[rev-vdW-DF2] HfSnO4 (space group P2/c), -3.6% biaxial strain in the (010) plane: theoretical bandgap energy = 3.2 eV
[r2SCAN] monoclinic GeSi9C2 (space group Cm), (010) in-plane biaxial strain of +3%: theoretical bandgap energy = 0.0 eV
[HSE06@PBE] hexagonal Ge3Si3N8 (space group P-6), under biaxial strain of -3% in the (0001) plane, other dimensions fixed: theoretical bandgap energy = 5.2 eV
[PBEsol] tetragonal InGa2N3 (indium gallium nitride) (space group I-4m2), +1% [001] uniaxial strain: theoretical bandgap energy = 0.6 eV
[PBEsol] Sn2HfTiO6 (space group Fm-3m): theoretical bandgap energy = 1.7 eV
[PBE] Pb2TiHfO6 (space group Amm2): theoretical bandgap energy = 2.3 eV
[GW (G0W0 from PBEsol)] tetragonal HZO (space group P-4m2), +1.6% [001] uniaxial strain: theoretical bandgap energy = 6.0 eV
[r2SCAN] cubic sodium hydride (space group Fm-3m): theoretical bandgap energy = 4.4 eV
[optB88-vdW] cubic cesium auride (space group Pm-3m): theoretical bandgap energy = 1.0 eV; vs measured: optical gap = 2.6 eV (CsCl type, 298 K)
[rSCAN] KBiRu2O6 (space group Imm2), -3% uniaxial strain along [001]: theoretical bandgap energy = 0.0 eV
[r2SCAN] eta2-AlCu, (001) in-plane biaxial strain of +3%: theoretical bandgap energy = 0.0 eV; vs measured: unstrained AlCu (C2/m): band gap = 0 eV (metallic, no gap)
[HSE06] trigonal ZrSiC2 (space group P3m1): theoretical bandgap energy = 1.3 eV
[PBEsol] Al2NCl, two-dimensional crystal, +0.75% equibiaxial in-plane strain: theoretical bandgap energy = 2.4 eV
[HSE06@PBE] tetragonal lanthanum oxychloride: theoretical bandgap energy = 6.4 eV
[PBE] orthorhombic Mn3SeTe2 (space group Imm2), in the Zn3SeTe2 lattice: theoretical bandgap energy = 0.0 eV
[PBE] GeCrTe3, two-dimensional crystal: theoretical bandgap energy = 0.2 eV
[LDA] cubic zirconium(IV) nitride (space group I-43d): theoretical bandgap energy = 1.4 eV; vs measured: Zr3N4 (cubic (c-Zr3N4), I-43d): band gap = 1.6 eV
[HSE06] hexagonal gallium nitride (space group P63/mmc): theoretical bandgap energy = 2.6 eV; vs measured: GaN (2H, P63mc): band gap = 3.44 eV (direct)
[HSE06@PBE] hexagonal indium monosulfide (space group P-6m2), in the InSe lattice: theoretical bandgap energy = 1.0 eV; vs measured: unstrained InS (orthorhombic, Pnnm): band gap = 2.07 eV (4.2 K)
[PBEsol] monoclinic Li2H2SbCl (space group Pm): theoretical bandgap energy = 0.3 eV
[HSE06] cotunnite-type PbBr2 (space group Pnma): theoretical bandgap energy = 4.1 eV; vs measured: band gap = 4.1 eV (8 K, two-photon excitation spectroscopy)
[vdW-DF-cx] cubic Ti-Nb-Ru compound TiNbRu4 (space group F-43m): theoretical bandgap energy = 0.0 eV
[PBE] orthorhombic Gd-Cu-Zn compound GdCuZn (space group Imm2): theoretical bandgap energy = 0.0 eV
[HSE06] trigonal Ge2In2O5 (space group P-3m1): theoretical bandgap energy = 1.0 eV